Simulation summary

When HgGa2Se2 in #166 is calculated with r²SCAN, the computed direct band gap is 1.575 eV.

When ordered Cs0.5K1.5AuSb in #6 (lattice fixed to that of CsK3Au2As2) is calculated with HSE, the computed direct band gap is 1.526 eV.

When Cu2InGaSe2S2 in Fmm2 is calculated with B1WC, the computed direct band gap is 1.007 eV. In experiments on Cu2InGaSe2S2 (alloy, I-42d), the band gap is 1.56 eV (nanostructure, 295 K, optical absorption).

When KGaSe2 in #15 ((001) biaxial strain, ε = +1.6%) is calculated with r2SCANh, the computed direct band gap is 3.530 eV.